r²SCAN run on DyGa3 intermetallic [Pm-3m, cubic] finished: volume = 18.9 Å³ per atom [observed: volume 19.48 Å³/atom (diffraction)]
r²SCAN run on sodium lanthanum beryllium hydride NaLaBe2H8 [P-3, trigonal] finished: density-of-states mass of conduction electrons = 7.0 m_e, conduction band effective density of states N_c at 300 K = 4.7e+20 cm^-3, energy separation to the next conduction band = 0.00 eV, effective hole mass = 1.7 m_e, hole density-of-states effective mass = 7.8 m_e, N_v at 300 K = 5.5e+20 cm^-3
r²SCAN run on lanthanum nickel copper arsenide LaNiCuAs2 [I-4m2, tetragonal] finished: La-5d N(E_F) per eV per La atom = 0.50, La-4f N(E_F) per eV per La atom = 0.12, Ni-3d N(E_F) per eV per Ni atom = 0.73, Cu-3d N(E_F) per eV per Cu atom = 0.12, As-4s N(E_F) per eV per As atom = 0.034, As-4p N(E_F) per eV per As atom = 0.41
r²SCAN run on LaCu3Al2 [Cmcm] finished: dip position in the reflection spectrum = 650 nm, reflectance at the dip = 52 %
r²SCAN run on lanthanum magnesium hafnium oxide La2MgHfO6 [P2_1/c, monoclinic] finished: magnitude of the Mg quadrupole coupling constant = 0.764 MHz, maximum magnesium nuclear quadrupole resonance (NQR) frequency = 0.207 MHz, EFG tensor eigenvalue V_zz for Hf = -4.18 ×10²¹ V/m², EFG asymmetry parameter η at the Hf site = 0.92, magnitude of the Hf quadrupole coupling constant = 341 MHz, maximum hafnium nuclear quadrupole resonance (NQR) frequency = 66.4 MHz
r2SCAN+rVV10 run on barium strontium manganese telluride BaSrMnTe3 [Cmcm, orthorhombic] finished: formation energy from the elements = -1.56 eV per atom
r²SCAN run on Ti2Ta2Zn intermetallic [Fmmm, orthorhombic] finished: EFG tensor eigenvalue V_zz for Ti = -1.57 ×10²¹ V/m², EFG asymmetry parameter η at the Ti site = 0.89, magnitude of the Ti quadrupole coupling constant = 9.35 MHz, maximum titanium nuclear quadrupole resonance (NQR) frequency = 1.84 MHz, EFG tensor eigenvalue V_zz for Ta = -10.9 ×10²¹ V/m², EFG asymmetry parameter η at the Ta site = 0.14
r²SCAN run on holmium copper tin sulfide Ho3CuSnS7 [P6_3, hexagonal] finished: CBM effective mass = 0.71 m_e
r2SCAN shifted to the HSE06 gap run on Pa3SiN6 [Cmc2_1, orthorhombic] finished: static refractive index n(0) = 3.50, high-frequency dielectric constant ε_∞ = 12.2, optical constant n at 589 nm = 2.74, Δn (long-wavelength limit) = 0.454, birefringence at 589 nm = 0.190, lowest photon energy with direct absorption coefficient α_dir ≥ 1 μm⁻¹ = 0.77 eV
r²SCAN run on strontium calcium tin nitride SrCa6Sn3N2 [Cmmm, orthorhombic], Sn-119 Moessbauer spectrometry finished: average isomer shift relative to CaSnO3 or SnO2 = 1.92 mm/s
r2SCAN+rVV10 run on C10H6Cl6CoN2 [P-4b2, tetragonal] finished: electron occupation of the 3d subshell per cobalt atom = 7.3, band center ε_3d − E_VBM of occupied Co states = -1.96 eV, electron occupation of the 2p subshell per carbon atom = 2.7, band center ε_2p − E_VBM of occupied C states = -6.06 eV, electron occupation of the 2p subshell per nitrogen atom = 3.5, band center ε_2p − E_VBM of occupied N states = -5.26 eV
r2SCAN+rVV10 run on CdSb2Se4 [C2/m, monoclinic], Sb-121 Moessbauer spectrometry finished: Sb Mössbauer isomer shift with respect to InSb = -6.65 mm/s, Sb quadrupole interaction eQV_zz = 4.69 mm/s, EFG tensor eigenvalue V_zz for Sb = -10.7 ×10²¹ V/m², EFG asymmetry parameter η at the Sb site = 0.09
r2SCAN+U run on scandium aluminum vanadium oxide ScAlV2O6 [P1, triclinic] finished: energy above the hull (EAH) = 51 meV per atom, ρ_calc = 4.42 g cm⁻³
HSE run on ZrGeSe3S [Cmc2_1, orthorhombic] finished: calculated electronic band gap = 1.27 eV
r²SCAN run on strontium lanthanum copper oxide Sr2LaCu3O6 [P4/mmm, tetragonal] finished: total magnetic moment per atom = 0.00 μB/atom
r²SCAN run on Co2Pd2Pt5 intermetallic [P-1, triclinic] finished: resistivity–mean free path product along the worst axis = 13.6 ×10⁻¹⁶ Ω m², degree of spin polarization of the current = 19 %
r²SCAN run on Fe2IrPt [Cmmm] finished: abs(m_spin) on Fe (SOC) = 3.29 μB
r2SCAN+rVV10 run on CH3Br [Cmc21] finished: d_NN(C–H) = 1.08 Å, d_NN(C–Br) = 1.96 Å
r2SCAN+rVV10 shifted to the HSE06 gap run on C9H16O4 [C2/c, monoclinic] finished: static refractive index n(0) = 1.59, high-frequency dielectric constant ε_∞ = 2.53, optical constant n at 589 nm = 1.60, Δn (long-wavelength limit) = 0.059, birefringence at 589 nm = 0.062, V-number = 69
r2SCAN+rVV10 run on C14H11F6N2OP [P-1, triclinic] finished: d_NN(H–N) = 1.03 Å, d_NN(C–H) = 1.07 Å, d_NN(C–O) = 1.23 Å, nearest-neighbour C–C distance = 1.36 Å, d_NN(C–N) = 1.36 Å, d_NN(P–F) = 1.61 Å
r²SCAN run on potassium actinium palladium oxide KAcPdO3 [C2/m, monoclinic] finished: electron effective mass along b = 0.17 m_e, electron effective mass along a = 1.9 m_e
r²SCAN run on Ba2Au3In4Sn intermetallic [P-4m2, tetragonal] finished: unscreened plasma energy of the conduction electrons = 4.22 eV, lowest bare plasma energy over all polarisations = 3.01 eV, position of the lowest plasmon resonance = 10.42 eV, plasmonic FOM (−Re ε/Im ε) at 633 nm = 0.43, solar absorptance α_s (opaque) = 38 %, T_vis of a 10 nm film = 31 %
r2SCAN+rVV10 run on AuGeSb [C2, monoclinic] finished: shear modulus of elasticity = 31.8 GPa, tensile modulus = 82.2 GPa, negative ratio of transverse to axial strain = 0.29, ρ_calc = 8.91 g cm⁻³, B = 50.9 GPa, elastic anisotropy (universal index) = 4.1
r²SCAN run on Pd2Cu4Au3 [C2/m] finished: shear modulus of elasticity = 35.2 GPa, tensile modulus = 98.5 GPa, negative ratio of transverse to axial strain = 0.40, ρ_calc = 13.6 g cm⁻³, B = 164 GPa, elastic anisotropy (universal index) = 3.5